Simulation summary

When triclinic InReO$_{4}$F$_{2}$ in P1 is calculated with r2SCAN+rVV10, the ΔE$_{f}$ is -2.06 eV atom⁻¹.
When rhombohedral CsGeCl3 in R3m is calculated with r2SCAN meta-GGA, the ΔE$_{f}$ is -1.54 eV atom⁻¹.
When monoclinic cobalt iron sulfide CoFeS$_{4}$ in P2$_{1}$/c is calculated with r2SCAN+rVV10, the V/N is 13.5 Å3/atom.
When BaNiAc2O5 in Immm is calculated with r2SCAN+U, the maximum local moment m$_{max}$ is 1.63 μ_B, the magnetization is 0.00 T and the lowest energy among non-FM spin configurations, referenced to FM is -48 meV per magnetic atom.
We ran DFT (PBE) on rutile tungsten dioxide in P4$_{2}$/mnm (spin-unpolarized) and found that its ΔE$_{f}$ is -1.85 eV atom⁻¹. Experimentally, WO2 (P21/c) has a formation enthalpy of -589.6 kJ/mol (298 K, Kubaschewski thermochemical tables).
We ran PBE0 on rhombohedral sodium thallium indium fluoride NaTl$_{2}$InF$_{6}$ in R3 and found that its ΔE$_{f}$ is -2.37 eV atom⁻¹.
When triclinic C$_{2}$H$_{4}$O$_{3}$Se in P-1 is calculated with r2SCAN+rVV10, the calculated E$_{g}$ is 4.11 eV.
When trigonal NaMg$_{2}$PCl$_{2}$ in P-3m1 is calculated with G0W0 from r2SCAN, the calculated minimum direct gap minus fundamental gap from G0W0, excluding exciton binding is 0.21 eV.
When tetragonal strontium iron rhodium silicide Sr$_{2}$Fe$_{3}$RhSi$_{4}$ in P-4m2 is calculated with r2SCAN meta-GGA, the net magnetization is 0.00 μ_B/atom.
When hexagonal calcium molybdenum boride CaMo$_{2}$B$_{6}$ in P6/mmm is calculated with DFT (PBE), the compression modulus is 214 GPa.
We ran an independent-particle absorption spectrum (r2SCAN+rVV10, shifted to HSE06's gap) on rhombohedral ordered Ba$_{0.8}$Ca$_{0.2}$S in R-3m (gap: HSE06, wavelength: 589, thickness: 500) and found that its calculated absorption onset relative to the band gap is 0.29 eV, its optical constant n at 589 nm is 2.21 and its birefringence at 589 nm is 0.009.
When Zn2In2S5 in R3m is calculated with HSE06 hybrid DFT, the calculated min. direct gap is 0.77 eV. Experiment gives it a band gap of 2.5 eV (IIIa, 300 K, direct, E perpendicular to c, reflection).
We ran Slack's formula on r2SCAN+rVV10's elastic constants on trigonal rubidium aluminum niobium oxide RbAl$_{2}$NbO$_{6}$ in P-31m and found that its lattice thermal conductivity estimated with the Slack equation at room temperature is 0.6 W m⁻¹ K⁻¹.
We ran r2SCAN meta-GGA on tetragonal Ba$_{3}$SiO$_{3}$ in I-42m (gap: HSE06, wavelength: 808, thickness: 500) and found that its calculated Kane energy at the minimum direct band gap is 0.85 eV.
When monoclinic sodium nickel oxide NaNi$_{2}$O$_{4}$ in P2/m is calculated with r2SCAN+U (remark: the magnetic order is undecided), the net magnetization is 0.00 μ_B/atom.
We ran HSE06 hybrid DFT on orthorhombic ordered Cs$_{0.5}$Na$_{0.5}$H in Cmce and found that its calculated E$_{g}$ is 3.74 eV.
We ran r2SCAN+rVV10 on PtAu2Cl4 in C2/m and found that its V/N is 23.4 Å3/atom.
We ran r2SCAN+rVV10 on trigonal sodium mercury selenide Na$_{2}$HgSe$_{2}$ in P3m1 and found that its net magnetization is 0.00 μ_B/atom.
When Zr2Al3C4 in P63/mmc is calculated with DFT (PBE), the V/N is 12.1 Å3/atom.
When rhombohedral NiHf(BO$_{3}$)$_{2}$ in R-3 is calculated with DFT (PBE), the V/N is 9.9 Å3/atom.
We ran PBEsol+U+V (U and V by linear response) on tetragonal barium manganese oxide BaMn$_{3}$O$_{4}$ in I-42m (element: Mn) and found that its largest magnetic moment on any atom calculated with PBEsol+U+V is 4.07 μ_B.
When BaPoO3 in R-3c is calculated with HSE06 hybrid DFT, the calculated min. direct gap is 0.25 eV.
We ran r2SCAN+rVV10 on monoclinic Ge$_{2}$SiO$_{6}$ in P2/m and found that its density is 5.14 g/cm³, its E$_{compound}$ − E$_{competing}$ phases is 112 meV per atom and its cohesive energy E$_{c}$ is 5.51 eV atom⁻¹.
When rhombohedral strontium yttrium tantalate in R-3 is calculated with r2SCAN meta-GGA, the density is 6.34 g/cm³, the E$_{compound}$ − E$_{competing}$ phases is 10 meV per atom and the cohesive energy E$_{c}$ is 6.71 eV atom⁻¹.
We ran r2SCAN+rVV10 on rhombohedral MgGaSbTe in R3m and found that its density is 5.18 g/cm³, its cohesive energy E$_{c}$ is 3.09 eV atom⁻¹ and its density of states at the Fermi level is 0.043 per eV per atom.
When AlRuO4 in P21/c is calculated with r2SCAN+rVV10, the maximum local moment m$_{max}$ is 1.40 μ_B, the magnetization is 0.00 T and the lowest energy among non-FM spin configurations, referenced to FM is -171 meV per magnetic atom.
When tetragonal strontium magnesium molybdate is calculated with r2SCAN meta-GGA, the net magnetization is 0.00 μ_B/atom.
When monoclinic cadmium pyroborate in Pc is calculated with r2SCANh, the V/N is 11.3 Å3/atom. When Cd2B2O5 (P1) is measured, the volume is 11.68 Å³/atom (diffraction).
When double perovskite Ca$_{2}$FeIrO$_{6}$ is calculated with r2SCAN meta-GGA, the V/N is 11.2 Å3/atom.
We ran HSE06 hybrid DFT on tetragonal cesium lithium cadmium telluride CsLiCdTe$_{2}$ in I-4m2 and found that its calculated min. direct gap is 2.36 eV.
We ran rev-vdW-DF2 on orthorhombic sodium gold telluride NaAuTe in Cmcm and found that its net magnetization is 0.00 μ_B/atom.
We ran HSE06 hybrid DFT on monoclinic tribarium tungstate in P2$_{1}$/c and found that its calculated E$_{g}$ is 4.27 eV.